Computed values

[PBEsol] rhombohedral nickel monoxide in No. 166: calculated E_gap = 0.70 eV; vs observed: band gap = 3.5 eV (4 K, optical reflectivity)
[SevenNet-0 (machine-learned potential)] orthorhombic Sn1 Y1 Zn1 in No. 46 (remark: doubtful: it relaxed to a cell whose proportions differ from the given one's by over 8%; without LO-TO splitting): highest phonon wavenumber at q = 0 (without LO–TO splitting) = 186 cm-1
[PBE] Cu2AlSb in Pmn21, +3% uniaxial strain along [001], other dimensions held: electronic density of states near the Fermi level (within about 0.2 eV) = 0.338 states/eV per atom, strain energy = 6.929 meV/atom, uniaxial normal stress (compression negative) = 4.271 GPa
[PBEsol] orthorhombic B2 F8 Li1 Na1 in No. 38, -1% (010) biaxial strain: lattice parameter a = 6.523 Å, cell length b = 6.553 Å, lattice constant c = 6.274 Å, calculated density = 2.521 g/cc, average distance from each atom to its closest neighbor = 1.533 Å, shortest B–X distance (X in the first shell) = 1.401 Å
[PBEsol] cubic Ni2 Sc1 in No. 227 (remark: without LO-TO splitting): highest phonon wavenumber at q = 0 (without LO–TO splitting) = 356 cm-1
[PBEsol] wurtzite indium(III) phosphide in No. 186, +3% uniaxial strain parallel to [0001]: m_e* = 0.04 m0; vs observed: InP (P63mc): electron mass = 0.078 m_e (nanostructure, along c, magneto-photoluminescence up to 29 T)
[PET-OMAD-S+D3(BJ) (machine-learned potential)] monoclinic As2 Sb2 Se3 Te3 in No. 6, -2.4% uniaxial strain parallel to [100]: strain energy = 1.709 meV/atom, uniaxial normal stress (compression negative) = -0.889 GPa
[PBE] Sb2 Se1 Te2, nanosheet, biaxially strained in plane by +2.4%: lowest zone-center optical phonon frequency (negative if imaginary) = 40.67 cm-1
[PBE] fcc Fe in Fm-3m (remark: not the ground state): electronic density of states near the Fermi level (within about 0.2 eV) = 1.479 states/eV per atom, Fermi velocity averaged over the Fermi surface = 3.750 10⁵ m/s, spin polarization near the Fermi level = 15.54 %, isotropic shear modulus μ (Hill approximation) = 138.7 GPa, modulus of elasticity (Hill average) = 340.9 GPa, elastic constant C11 = 333.8 GPa; vs observed: Young's modulus = 120 GPa (austenite (fcc), 1185 K, dynamic technique), C11 = 154 GPa (fcc, 1428 K); Fe (α, Im-3m): shear modulus = 80 GPa (298 K)
[LDA] InAuSb2 in P3m1: electronic density of states near the Fermi level (within about 0.2 eV) = 0.524 states/eV per atom, Fermi velocity averaged over the Fermi surface = 6.532 10⁵ m/s
[PBE+D3(BJ)] demicheleite-(Br) (bismuth sulfide bromide), +2.25% strain along [010], no Poisson relaxation: strain energy = 2.455 meV/atom, uniaxial normal stress (compression negative) = 1.343 GPa
[CHGNet 0.3.0+D3(BJ) (machine-learned potential)] orthorhombic Cd2 Mn1 S3 in No. 44, +1.5% uniaxial strain parallel to [010]: volume per atom = 23.6 Å³ per atom